Calculated properties

With r2SCAN, we obtain for rhombohedral HgGa<sub>4</sub>P<sub>4</sub>Se (R3m, #160) a hole effective mass (harmonic mean over directions) of 0.317 mₑ.

With MACE-MPA-0 (machine-learned potential), we obtain for the point defect Ni<sub>Cu</sub> in NiAs-type SnCu (site fraction 1/16) a substitution energy of -0.50 eV.

With r2SCAN, we obtain for the (11-20) surface of TiMoAlC (P63mc) (4.5 Å film) a work function φ of 3.70 eV.

With PET-OMat-S (machine-learned potential), we obtain for Ba8Mg (I4/mmm) a formation energy of 0.03 eV atom⁻¹.

Calculations on a (010)-oriented surface of monoclinic BaCF (C2/m, #12) (8.7 Å slab) with HISS yield a calculated E<sub>g</sub>^dir of 4.672 eV.

With HSE06, we obtain for HgZn3STe3 (P3m1) a calculated E<sub>gap</sub> of 0.50 eV.

Calculations on monoclinic CsVCl<sub>6</sub> (C2/m, #12) with r2SCAN yield a calculated E<sub>gap</sub> of 0.99 eV.

Calculations on a film, in (110) orientation, of Al<sub>2</sub>SbBi (ca. 9 Å thick) with PBEsol yield an E<sub>vac</sub> − E<sub>CBM</sub> of 4.10 eV.

With LDA, we obtain for a (101)-oriented surface of tetragonal CaFe<sub>2</sub>Si<sub>2</sub> (I4/mmm, #139) (10.8 Å slab) (remark: doubtful: it includes the strain energy of another functional's geometry) a specific surface energy of 2.03 J m⁻².

Calculations on the point defect Zr<sub>i</sub><sup>×</sup> in tetragonal ZrWO<sub>4</sub> (I4<sub>1</sub>/amd, #141) (24-atom simulation cell) with r2SCAN (remark: doubtful: a label or description may not fit the structure that was computed) yield an electronic density of states near the Fermi level (within about 0.4 eV) of 0.421 states/eV per atom.

With r2SCAN+rVV10, we obtain for the (001) surface of MnCO3 (P2/c) (11.6 Å film) (remark: not the ground state) a specific surface energy of 0.65 J m⁻².

With PBEsol+DMFT, we obtain for monoclinic MoW<sub>2</sub>Al<sub>3</sub>O<sub>12</sub> (C2/m, #12) a calculated E<sub>gap</sub> of 0.00 eV.

In experiments on CrSi2 (P6222), the volume is 12.02 Å³/atom (diffraction). With r2SCAN, we obtain for C40 CrSi2 (P6222) an average volume per atom of 11.6 Å³/atom.

Calculations on the (010) surface of MgBe2Se3 (Cc) (11.5 Å film) with HSE06 yield an ionisation energy of 6.38 eV.

Calculations on a (110)-oriented surface of tetragonal Cr<sub>3</sub>Ru (P4/mmm, #123) (6.0 Å slab) with PBEsol (remark: doubtful) yield an electronic density of states near the Fermi level (within about 0.2 eV) of 1.203 states/eV per atom, a spin polarisation in the vicinity of the Fermi level of 17.74 % and a highest spin magnetic moment among all atomic sites of 1.160 Bohr magnetons.

With PBEsol, we obtain for a (110)-oriented surface of tetragonal BaY<sub>4</sub>In<sub>5</sub> (P4/mmm, #123) (8.0 Å slab) an electronic density of states near the Fermi level (within about 0.2 eV) of 0.982 states/eV per atom.

With r2SCAN+SOC, we obtain for tetragonal Zr<sub>2</sub>WSi<sub>2</sub> (P4/mbm, #127) a formation energy of -0.78 eV atom⁻¹.

Calculations on a (110)-oriented surface of orthorhombic CrMn<sub>2</sub>C (Cmcm, #63) (7.6 Å slab) with PBEsol (remark: doubtful) yield a mean nearest-neighbor separation of 2.017 Å, a film thickness measured between the outermost atomic centers of 7.238 Å and a shortest nearest-neighbor distance of 1.966 Å.

Calculations on I substituting for Te (site 1 of 3) in WMoSTe3 (Cm) (1 in 12) with rVV10 (remark: doubtful: it relaxed to a cell whose proportions differ from the given one's by over 8%) yield a substitution energy of 0.32 eV.

Calculations on a (001)-oriented surface of orthorhombic CaMgGe (Pnma, #62) (12.4 Å slab) with PBEsol yield an ionisation energy of 2.63 eV.

With WC, we obtain for Sr4AlGaTe8 (Pm) an electronic density of states near the Fermi level (within about 0.4 eV) of 0.096 states/eV per atom.

With HSE06+D3(BJ), we obtain for the point defect V<sub>Se</sub><sup>×</sup> (site 4 of 4) in trigonal Hf<sub>2</sub>TaS<sub>2</sub>Se<sub>4</sub> (P3m1, #156) (relative to the pure elements, supercell of 36 atoms) (remark: doubtful: it includes the strain energy of another functional's geometry) a formation enthalpy of 2.24 eV.

Calculations on SrMgAl4 (P6/mmm) with vdW-DF2 yield an average volume per atom of 23.5 Å³/atom.

Calculations on tetragonal HfTiAuCu (P4mm, #99) with HSE06 yield a calculated E<sub>gap</sub> of 0.00 eV.